DFT results

According to DFT-PBEsol, LuIrGe (lutetium iridium germanide) (Pnma, orthorhombic) has an energy of formation of -1.0 eV per atom.

According to DFT-r2SCAN, GdYbLuO4 (gadolinium ytterbium lutetium oxide) (Cmc21, orthorhombic) has a largest atomic moment of 6.84 μB, a magnetisation of 0.00 T and a lead of parallel spins over the best other order of -2 meV per magnetic atom.

At the r²SCAN+D3 level, 3R-ZrCl2 (R3m) shows a net moment of 0.0 μB per atom.

At the r²SCAN+rVV10 level, chalcopyrite CuGaSe2 shows an energy given off on taking up O2 of 4.76 eV per molecule and a mass that the first step takes up as O2 of 4.1 %.

At the r²SCAN+D4 level, RhO(OH) (Pmn21, orthorhombic) shows a density of 6.92 g/cm³.

According to DFT-r2SCAN, MgBeSi2N4 (Pc) has a volume of 9 Å³ per atom.

According to DFT-r2SCAN, KIrB (potassium iridium boride) (P63/mmc, hexagonal) has a shear modulus of 31 GPa and a Young's modulus of 82 GPa.

According to a learned potential, harmonic, on a structure that the potential relaxed and DFT didn't, Y2SeS2 (Fddd) has a lowest optical phonon at Γ (negative if imaginary) by a learned potential of 48 cm⁻¹, a highest phonon at Γ without the LO shift by a learned potential of 345 cm⁻¹, a lowest phonon among the waves that double the cell (negative if imaginary) by a learned potential of 32 cm⁻¹, a most imaginary phonon (negative, or 0 if there is none) by a learned potential of 0 cm⁻¹, a top of the phonon spectrum by a learned potential of 360 cm⁻¹ and a mean phonon frequency by a learned potential of 184 cm⁻¹.

According to DFT-PBE, YO(OH) (P-421m, tetragonal) has an energy of formation of -2.6 eV per atom.

According to r²SCAN+rVV10, CsReF6 (cesium rhenium fluoride) (P-1, triclinic) has a volume of 17 Å³ per atom. Measurements on CsReF6 (R-3) find a volume of 18.11 Å³/atom (diffraction).

According to DFT-HSE06, CsSb (P212121) has a computed band gap of 1.1 eV. In experiments on it, the band gap is 0.8 eV.

At the DFT-PBE level, Cs3Tl3SnBi2 (Pmn21) shows a net moment of 0.0 μB per atom.